compound & symmetry & method & lattice constant a [Å] & lattice constant b [Å] & lattice constant c [Å] & experimental value \\
\hline
β-FeB & #62 & HSE06+D3 & 5.565 & 2.937 & 4.169 & a = 5.493 Å (polycrystal, XRD, on the paper's own axes) \\